According to r2SCAN+rVV10, for the best-conducting or the mean polarisation, Y2PBr2 (space group R-3m, no. 166) has an interband onset energy (interband ε₂ = 1, best-conducting or average polarisation) of 2.35 eV and a ħω_p of the lowest plasmon (most conductive polarisation or polarisation average) of 1.71 eV. According to r²SCAN, Sr2NCl (space group R-3m, no. 166) has a V/N of 23 Å³/atom. Measurements on it find a volume of 22.81 Å³/atom (diffraction). At the r²SCAN level, Pt2Si (space group I4/mmm) shows a density of 14.94 g/cc and a DOS(EF) of 0.24 per eV per atom. Experimentally, it has a density of 16.268 g/cm³ (X-ray). According to r²SCAN, NbMo2N (space group P4/nmm, no. 129) has a net magnetization of 0.0 Bohr magnetons per atom. At the r2SCAN+rVV10 level, KMo3Te3 (space group P6_3/m, no. 176) shows a V/N of 26 Å³/atom. At the r²SCAN level, MgPdAl (space group P-62m, no. 189) shows a width of the energy window where the principal components of Re ε differ in sign of 0.00 eV, a chroma in the L*a*b* color space of 14, a lightness in CIE L*a*b* colour space of 86, an a* value of 0.00, a b* value of 14 and a smallest principal plasma frequency ħω_p of 4.87 eV. At the LDA level, Cs2TaVN4 (space group I-4, no. 82) shows a density of 6.14 g/cc. At the r2SCAN, of the electrons alone, at long wavelengths level, KLaS2 (space group R-3m) shows a refractive index of 2.086 and a refractive index anisotropy (Δn) of 0.263. At the r2SCAN+rVV10 level, ZrICl (space group P2/m, no. 10) shows a density of 5.40 g/cc, an energy relative to competing phases of 168 meV atom⁻¹, a cohesive energy per atom of 4.29 eV/atom and a DOS(EF) of 0.38 per eV per atom. According to HSE, Ge3SiAs4Se4 (space group Pnn2, no. 34) has a calculated bandgap of 2.4 eV. At the GGA-PBEsol level, SrPt (space group P6_3/mmc, no. 194) shows an electrical resistivity due to phonon scattering at 300 K along the least resistive direction of 12.09 micro-ohm cm, a resistivity anisotropy ρ_max/ρ_min of 2.79 and a square-wire resistivity ρ (w = 8 nm, T = 300 K) of 22.5 micro-ohm cm. At the LDA level, Hf2BSe (space group P6_3/mmc, no. 194) shows a net magnetization of 0.0 Bohr magnetons per atom. According to r2SCAN+rVV10, PdSeS (space group P2_12_12_1, no. 19) (temperature: 300) has a lattice thermal conductivity along the most conductive direction at 300 K (dispersion-corrected r2SCAN) of 19.7 W/(m K), a κ_lat anisotropy (most conductive over least conductive direction) at T = 300 K in r2SCAN with a dispersion correction of 9.4, an isotopically pure average lattice thermal conductivity at 300 K (r2SCAN, BTE) of 13.30 W/(m K), a mean fractional phonon linewidth ⟨Γ/ω⟩ at T = 300 K from vdW-corrected r²SCAN of 0.7 %, a r2SCAN BTE 4ph share of heat-carrying phonon scattering at T = 300 K of 10 % and a phonon MFP at 50% of cumulative κL at 300 K from the Boltzmann transport equation with r2SCAN of 77.6 nm. At the r²SCAN level, AcNiSi3 (space group I4mm) shows a minimum over directions of the r2SCAN phonon-limited resistivity ρ at 300 K of 10.48 micro-ohm cm, a r2SCAN electrical resistivity anisotropy ratio (max/min) of 4.34, a r2SCAN electron-phonon resistivity at 77 K in the Ziman approximation of 1.57 micro-ohm cm, a r2SCAN phonon-limited TCR at 300 K of 0.393 % per K, a Drude relaxation time at 300 K (r2SCAN) of 15.9 fs and a r2SCAN plasma frequency of 4.67 eV. According to r2SCAN+rVV10, Si3H6S (space group P1, no. 1) has a net magnetization of 0.0 Bohr magnetons per atom. According to r²SCAN, LiMgPtSn (space group F-43m, no. 216) has a r2SCAN resistivity of a square wire of width 8 nm at 300 K of 22.0 micro-ohm cm.